compound, symmetry, system, method, remark, result, lab value
F3FeO3V2, P2_1, -, PBE+U, -, maximum spin magnetic moment on a single atom 3.740 Bohr magnetons, -
Co4Si6Y5, Immm, -, DFT (PBE), -, maximum spin magnetic moment on a single atom 0.000 Bohr magnetons, -
Ni5Pd, R32, AFM stacking of FM (10-10) layers, DFT (PBE), -, maximum spin magnetic moment on a single atom 0.362 Bohr magnetons; E − E(FM start) 60.47 meV per Ni atom, -
MnO6Sr2Ti, P4/mmm, -, HSE06 hybrid DFT, not the ground state, maximum spin magnetic moment on a single atom 2.769 Bohr magnetons, -
Al8LaMn4, I4/mmm, -, DFT (PBE), -, maximum spin magnetic moment on a single atom 2.090 Bohr magnetons, -
FeNaO6Y2, R-3, "ε = +3% along [0001], all other strain components zero", mBJ, -, maximum spin magnetic moment on a single atom 2.490 Bohr magnetons, -
AgCrS2, C2/m, -, DFT (PBE), -, maximum spin magnetic moment on a single atom 2.920 Bohr magnetons, "AgCrS2 (R3m): ordered moment 2.66 μB (for Cr, at 1.5 K, by neutron diffraction, on a powder)"
O4RuTi, Pmn2_1, uniaxial [001] strain of -0.75%, DFT (PBEsol), -, "maximum spin magnetic moment on a single atom 0.038 Bohr magnetons; strain energy 0.219 meV/atom; uniaxial stress (+ tensile, − compressive) -0.769 GPa", -
CoK2O6Se2, C2/m, -, r2SCAN meta-GGA, -, maximum spin magnetic moment on a single atom 2.700 Bohr magnetons, -
CoZn3O4, Pm, -, DFT (PBEsol), -, maximum spin magnetic moment on a single atom 2.222 Bohr magnetons, -
Co2Li3O6Zn, C2/m, -, DFT (PBEsol), -, maximum spin magnetic moment on a single atom 0.313 Bohr magnetons, -
F4MnNi, P4/nbm, -, optB86b-vdW, -, maximum spin magnetic moment on a single atom 4.460 Bohr magnetons, -
Ca8Mn3Rh2, P4mm, -, DFT (PBE), -, maximum spin magnetic moment on a single atom 3.760 Bohr magnetons, -
F4MnNa2O, Cmc2_1, -, r2SCAN meta-GGA, -, maximum spin magnetic moment on a single atom 2.770 Bohr magnetons, -
CrAlBr6, -, sheet, HSE06 hybrid DFT, -, maximum spin magnetic moment on a single atom 3.066 Bohr magnetons, -
Co3MnO6, Cmmm, -, r2SCAN meta-GGA, -, maximum spin magnetic moment on a single atom 3.820 Bohr magnetons, -